According to rev-vdW-DF2, a (11$\bar{2}$0)-oriented surface of rhombohedral Zn$_{4}$HgSTe$_{4}$ (space group R3m) (d$_{slab}$ = 8.5 Å) has a calculated E$_{g}$^dir of 1.324 eV.

According to HSE06+D3, an atomically thin sheet of trigonal GeGaSbSe (space group P3m1) (1L nanosheet) has a conduction-band effective mass of 0.17 mₑ.

At the PET-OMat-S (machine-learned potential) level, La2Ni2Sn (space group P4/mbm) shows an incompressibility of 67 GPa.

At the r²SCAN+rVV10 level, a (10$\bar{1}$0)-oriented surface of trigonal NiPtBa$_{6}$ (space group P$\bar{3}$1c) (d$_{slab}$ = 13.2 Å) shows a work function of 2.4 eV.

At the r²SCAN level, hexagonal AlTi$_{2}$N (space group P6$_{3}$/mmc) shows a lattice parameter a of 2.979 Å, a unit cell dimension c of 13.62 Å, a D$_{calc}$ of 4.335 g/cm3, an avg. NN distance r$_{NN}$ of 2.266 Å and an average nearest-neighbor distance around N (CN = 6) of 2.081 Å. Experiment gives AlTi2N (P63/mmc) a = 2.991, c = 13.619 Å (H phase) and a density of 4.3 g/cm³ (hexagonal H phase, calculated from lattice parameters).

According to PET-MAD-S 1.6 (machine-learned potential), rock-salt YTe (space group Fm-3m) has an incompressibility of 61 GPa. As measured, YTe (Fm-3m) has a bulk modulus of 67 GPa (powder, high-pressure energy-dispersive XRD).

At the HSE06 level, a neutral B interstitial in TaTi2C2Si (space group P-3m1) (48-atom cell) shows an electronic DOS in a window of about ±0.4 eV centered on the Fermi energy of 0.241 states/eV per atom.

At the HSE06 level, P substituting for O in ZnO (space group F-43m) (1 in 16) shows a calculated largest spacing between adjacent energy levels near the Fermi level of 1.237 eV, a calculated E$_{gap}$ (HOMO-LUMO) of 0.000 eV, a net μ$_{spin}$ per cell of 1 μB and a largest local spin magnetic moment μ$_{spin}$ of 0.264 μB. Measurements on undoped ZnO (zinc blende, F-43m) find a band gap of 3.27 eV.

At the PBEsol level, tetragonal Hf$_{4}$MgN$_{5}$ (space group I4/m) shows an incompressibility of 258 GPa.

At the PET-OMat-S (machine-learned potential) level, a (11$\bar{2}$0)-oriented surface of rhombohedral MnSrF$_{6}$ (space group R$\bar{3}$m) (d$_{slab}$ = 3.6 Å) shows a surface energy per unit area of 0.2 J/m^2.

According to HSE06+D3(BJ), Bi$_{Sb}$ (site 6 of 6) in triclinic Sb$_{6}$Se$_{2}$Te$_{7}$ (space group P1) (1/12 substitution) has a calculated largest spacing between adjacent energy levels near the Fermi level of 0.203 eV and a calculated E$_{gap}$ (HOMO-LUMO) of 0.203 eV.

According to HSE06, a (100)-oriented surface of anti-K2NiF4-type K$_{4}$OBr$_{2}$ (d$_{slab}$ = 12.8 Å) has an EA of 1.3 eV.